calcite CaCO$_3$ (R$\bar{3}$c) | DFT (r2SCAN) | shear modulus G 33 GPa | Young's modulus E 88 GPa [measured: shear modulus 32 GPa (calcite, 298 K, polycrystalline average), Young's modulus 84.3 GPa (calcite)]
Co$_2$TeO$_6$ (P4$_2$/mnm) | r2SCAN+U | enthalpy of formation -1.18 eV per atom
Cs2KLaCl6 (Fm-3m) | r2SCAN0 | calculated minimum direct band gap 7.45 eV | ρ 2.89 g/cm3 | E$_{hull}$ (compound itself excluded from the hull) 38 meV atom⁻¹
In$_3$Sb$_2$As (I$\bar{4}$m2) | r2SCAN+rVV10 | enthalpy of formation -0.24 eV per atom
CaMnO3 (R-3) | r2SCAN+rVV10 | maximum local magnetic moment 2.50 μB | volume magnetization μ$_{0M}$ 0.00 T | energy advantage of parallel spin alignment over the best alternative arrangement -40.3 meV per magnetic atom [measured: CaMnO3 (orthorhombic perovskite, Pnma): ordered moment 2.75 μB (for Mn)]
FeNi$_2$Al$_3$ (P$\bar{3}$m1) | DFT (r2SCAN) | ρ 5.95 g/cm3 | E$_{hull}$ (compound itself excluded from the hull) 33 meV atom⁻¹ | cohesive energy of the solid 4.64 eV per atom | DOS at E$_F$ 0.39 per eV per atom
FeNbO$_4$ (P2$_1$2$_1$2) | r2SCAN+rVV10 | maximum local magnetic moment 3.75 μB | volume magnetization μ$_{0M}$ 0.00 T | energy advantage of parallel spin alignment over the best alternative arrangement -199.4 meV per magnetic atom
Li$_2$FeO$_3$ (Fddd) | r2SCAN+U | cell volume per atom 8.5 Å³/atom
NaLiH3 (Pm-3m) | DFT (r2SCAN) | calculated electronic band gap 0.00 eV
VOCl (Pmmn) | r2SCAN+U+rVV10 | cell volume per atom 16.4 Å³/atom [measured: volume 16.44 Å³/atom (diffraction)]
Eu$_2$HClF$_2$ (P$\bar{3}$m1) | DFT (r2SCAN) | cell volume per atom 17.3 Å³/atom
HgTiO3 (R-3) | DFT (r2SCAN) | ρ 7.96 g/cm3 | E$_{hull}$ (compound itself excluded from the hull) 55 meV atom⁻¹ | cohesive energy of the solid 4.84 eV per atom